Calculated properties

At the PET-MAD-S 1.6 (machine-learned potential) level, monoclinic Sn₃Ge₂Si (Cm, monoclinic) (remark: without LO-TO splitting) shows a top optical phonon of 359 cm⁻¹.

According to rigid-ion Morse (force field), rutile SnO2 (P42/mnm) (+1.5% uniaxial strain along [001]) (remark: without LO-TO splitting) has a top optical phonon of 854 cm⁻¹. Experimentally, unstrained SnO2 (P42/mnm) has a highest zone-centre phonon of 781 cm⁻¹ (Raman).

At the LDA level, SiO2 (Fd-3m) (+2.4% uniaxial strain along [111], other dimensions held) (remark: without LO-TO splitting) shows a top optical phonon of 1148 cm⁻¹. Experiment gives unstrained SiO2 (P42/mnm) a highest zone-centre phonon of 966.2 cm⁻¹ (Raman).

According to PET-OMAD-S (machine-learned potential), trigonal AlGa₃N₃Sb (P3m1, trigonal) (remark: without LO-TO splitting) has a top optical phonon of 663 cm⁻¹.

According to GFN1-xTB (tight binding), hexagonal AgCl (P6₃mc, hexagonal) (remark: without LO-TO splitting) has a top optical phonon of 225 cm⁻¹. In experiments on AgCl (Fm-3m), the highest zone-centre phonon is 119 cm⁻¹ (25 K, far-infrared reflection).

According to MACE-MPA-0 (machine-learned potential), rhombohedral Bi₂Au₄Na (R3̄m, rhombohedral) (remark: without LO-TO splitting) has a top optical phonon of 152 cm⁻¹.

At the GFN1-xTB (tight binding) level, 4H-Ge (P6₃/mmc, hexagonal) (remark: without LO-TO splitting) shows a top optical phonon of 227 cm⁻¹. In experiments on Ge (Fd-3m), the highest zone-centre phonon is 301 cm⁻¹ (Raman spectroscopy).

At the PBEsol level, rhombohedral ordered GaP₀.₅As₀.₅ (R3m, rhombohedral) (on the lattice of In2PAs) (remark: without LO-TO splitting) shows a top optical phonon of 281 cm⁻¹.

According to PBE+D3(BJ), orthorhombic ordered ZrNCl₀.₅Br₀.₅ (Pmm2, orthorhombic) (-0.8% biaxial strain in the (001) plane) (remark: without LO-TO splitting) has a top optical phonon of 664 cm⁻¹.

According to PBEsol, rhombohedral ordered K₀.₅Li₀.₅TaO₃ (R3, rhombohedral) (+1.5% biaxial strain in the (0001) plane) (remark: without LO-TO splitting) has a top optical phonon of 935 cm⁻¹.

According to PBEsol, hcp Li (P6₃/mmc, hexagonal) (+2.4% biaxial strain in the (11-20) plane) (remark: without LO-TO splitting) has a top optical phonon of 299 cm⁻¹.

At the MACE-MPA-0 (machine-learned potential) level, hexagonal HfTa₂N₃ (P6̄, hexagonal) (remark: without LO-TO splitting) shows a top optical phonon of 510 cm⁻¹.

According to PBE, tetragonal Al₂NiRh (P4/mmm, tetragonal) (at 1.5 GPa) (remark: without LO-TO splitting) has a top optical phonon of 390 cm⁻¹.

At the PET-MAD-S 1.6 (machine-learned potential) level, tetragonal ordered W₀.₅Mo₀.₅O₃ (P42₁2, tetragonal) (remark: without LO-TO splitting) shows a top optical phonon of 1029 cm⁻¹.

At the PET-OMat-S (machine-learned potential) level, tetragonal Al₂NiRu (P4/mmm, tetragonal) (remark: without LO-TO splitting) shows a top optical phonon of 379 cm⁻¹.

According to SevenNet-l3i5 (machine-learned potential), trigonal ZrCdCSe (P3m1, trigonal) (+2% uniaxial strain along [0001], other dimensions held) (remark: without LO-TO splitting) has a top optical phonon of 647 cm⁻¹.